Simulation summary

LDA predicts that hexagonal K<sub>3</sub>Sb has a volume per atom of 39.0 Å3/atom. In experiments on it, the volume is 42.02 Å³/atom (diffraction). GFN1-xTB (tight binding) predicts that zinc-blende GaN (-3% axial strain in the [111] direction) has a strain energy of 6.309 meV atom⁻¹ and an axial stress under uniaxial loading (tensile positive) of -5.225 GPa. GGA-PBEsol predicts that Ti<sub>4</sub>PdPt<sub>3</sub>Ge<sub>4</sub> [P-43m] has a frequency of the lowest Γ-point optical mode (negative values denote imaginary frequencies) of 104.8 cm^-1. r2SCAN+D3(BJ)-ATM+SOC predicts that Ba<sub>2</sub>WO<sub>5</sub> [Pnma] (+3% axial strain in the [001] direction) has a strain energy of 5.290 meV atom⁻¹ and an axial stress under uniaxial loading (tensile positive) of 3.655 GPa.